First-principles data

| crystal | space group | theory | result | lab value |
|---|---|---|---|---|
| antiperovskite FeNi3N | - | r2SCAN meta-GGA | current spin polarization 6 %; minimum plasma frequency over all directions 3.56 eV; largest principal plasma frequency 3.56 eV; resistivity–MFP product 10.4 10⁻¹⁶ Ω m²; resistivity times electron mean free path along the axis where the product is smallest 10.4 10⁻¹⁶ Ω m²; resistivity–mean free path product along the least favorable axis 10.4 10⁻¹⁶ Ω m² | - |
| orthorhombic Bi2GeO5 | Cmc21 | r2SCAN meta-GGA | magnetization M 0.0 Bohr magnetons per atom | - |
| rhombohedral KScO2 | R-3m | r2SCAN meta-GGA | atomic volume 14 Å³ per atom | - |
| rhombohedral KIO3 | - | r2SCAN, of the electrons alone, at long wavelengths | refractive index 1.847; optical birefringence 0.137 | KIO3 (P1): refractive index = 1.8329 (single crystal, at 589.3 nm, middle principal value) |